Simulation summary

AlP2 [P6/mmm] / PW91 / V/N: 16 Å³/atom
aluminium, at 12 GPa / rSCAN / V/N: 14 Å³/atom; vs measured: Al (Fm-3m) at ambient pressure: volume = 16.60 Å³/atom (diffraction)
rock-salt sodium bromide [Fm$\bar{3}$m], -1.5% biaxial strain in the (110) plane / DFT (r2SCAN) / V/N: 26 Å³/atom; vs measured: unstrained NaBr (Fm-3m): volume = 26.64 Å³/atom (diffraction)
ReAl$_{2}$ [P6$_{3}$/mmc] / PET-OMat-S (machine-learned potential) / V/N: 17 Å³/atom
WC-type tantalum mononitride, +1.5% uniaxial strain along [0001] / PET-MAD-S 1.6 (machine-learned potential) / V/N: 11 Å³/atom; vs measured: unstrained TaN (P-6m2): volume = 10.78 Å³/atom (diffraction)
B2 rhodium aluminide, at 4.5 GPa / AM05 / V/N: 13 Å³/atom
α-LiFeO2-type lithium indate / DFT (PBEsol) / V/N: 11 Å³/atom
ordered Ge$_{0.25}$Si$_{0.75}$ [Fmm2], +2% uniaxial strain along [100] / Tersoff (force field) / V/N: 22 Å³/atom
molybdenum monophosphide [P$\bar{6}$m2], -1.5% uniaxial strain along [11-20] / DFT (PBE) / V/N: 14 Å³/atom; vs measured: unstrained MoP (P-6m2): volume = 14.35 Å³/atom (diffraction)
BAlN2 [R3m] / DFT (PBEsol) / V/N: 8 Å³/atom
InBN$_{2}$ [P$\bar{4}$m2], -3% biaxial strain in the (001) plane / DFT (PBEsol) / V/N: 10 Å³/atom
TiRhAl$_{2}$ [P4/mmm] / MACE-MPA-0 (machine-learned potential) / V/N: 15 Å³/atom
LiPdIn$_{2}$ [Fm$\bar{3}$m] / DFT-LDA / V/N: 17 Å³/atom
ordered GaSb$_{0.25}$As$_{0.75}$ [P$\bar{4}$3m] / DFT (PBEsol) / V/N: 24 Å³/atom
ordered Sc$_{0.5}$Ga$_{0.5}$N [P3m1] / DFT (PBEsol) / V/N: 13 Å³/atom
hcp Zn [P63/mmc] / DFT (PBEsol) / V/N: 14 Å³/atom; vs measured: volume = 15.21 Å³/atom (diffraction)